Computed values

Compound  Symmetry  System  experiment  Theory  Remark  Work function [eV]
Ta2VC3(010) slab  C2/c, no. 15  d_slab = 13.9 Å  -  DFT (PBE)  -  4.19
face-centered cubic palladium(111) slab  -  d_slab = 4.5 Å  work function 5.55 eV ((111) face)  DFT (PBEsol)  -  5.35
WCr2Si6(001) slab  C222, no. 21  d_slab = 19.2 Å  -  DFT (PBE)  doubtful  4.22
BaPI(010) slab  Cc, no. 9  d_slab = 10.2 Å  -  r2SCAN meta-GGA  doubtful: the cells may differ in a second way, such as a distortion that only some of them made, so their differences needn't come from the stated change  4.22
GaAl4Sb5  Imm2  (100) surface, 6.5 Å film  -  DFT (PBEsol)  doubtful  4.85
tetragonal tungsten disilicide(001) slab  I4/mmm, no. 139  d_slab = 11.7 Å  WSi2 (I4/mmm): work function 4.7 eV (300 K)  DFT (PBE)  -  4.47
RuIn3(001) slab  P4_2/mnm, no. 136  d_slab = 3.7 Å  -  DFT (PBE)  -  4.01
MoReS4  Pmmn, no. 59  freestanding sheet, thickness 1 layer  -  DFT (PBE)  -  4.51
ordered Ta0.5Nb0.5C(11-20) slab  P-6m2, no. 187  d_slab = 7.4 Å  -  DFT (PBE)  -  4.11
fcc ruthenium(311) slab  -  d_slab = 4.6 Å  Ru (hcp, P63/mmc): work function 4.71 eV (298 K)  optB88-vdW  -  4.96
PdTaNbS6  Cm, no. 8  freestanding sheet, thickness 1 layer  -  DFT-LDA  -  5.86
Au2CdHfSn2  R3m  (11-20) surface, 9.2 Å film  -  revPBE  -  4.08
3R-tantalum disulfide  R3m, no. 160  freestanding sheet, 2-layer slab  TaS2 (P63/mmc): work function 5.6 eV  rSCAN  -  6.13
rhombohedral graphite (carbon)  R-3m, no. 166  freestanding sheet, 2-layer slab  C (graphene, P63/mmc): work function 4.5 eV (monolayer, UPS)  r2SCAN meta-GGA  doubtful  4.34
TiPdSi2(010) slab  Pmc2_1, no. 26  d_slab = 9.5 Å  -  DFT (PBEsol)  -  4.71
Nb2CN(11-20) slab  P3m1, no. 156  d_slab = 8.2 Å  -  DFT (PBE)  -  3.84